Formula; Symmetry; Case; Functional; Volume [Å³/atom]; expt.
IrPt; No. 166; -; revPBE; 15.2; -
LiAg3H4F8; No. 166; at 1.5 GPa; DFT-PBEsol; 12.0; -
WBiI; No. 187; at 1 GPa; rev-vdW-DF2; 24.9; -
Sr2NF; No. 166; -; PBE+D4; 19.1; -
NbMnB; No. 189; -; DFT (LDA); 10.7; -
IrCuAl; No. 74; at 12 GPa; PET-OMat-S (machine-learned potential); 13.5; -
Fe13Sn3; No. 221; at 5 GPa; DFT-PBEsol; 12.2; -
L11 CoPt; No. 166; -; MACE-MPA-0 (machine-learned potential); 13.7; CoPt (P4/mmm): volume = 13.34 Å³/atom (diffraction)
NbV4Cu4P4; No. 87; -; DFT-PBE; 12.8; -
CuO; P42/mmc; -; PET-MAD-S 1.6 (machine-learned potential); 10.7; CuO (C2/c): volume = 10.13 Å³/atom (diffraction)
HfMo2N3; No. 187; -; DFT-PBEsol; 10.4; -
LiF; No. 225; -; DFT-PBE; 8.5; volume = 8.17 Å³/atom (diffraction)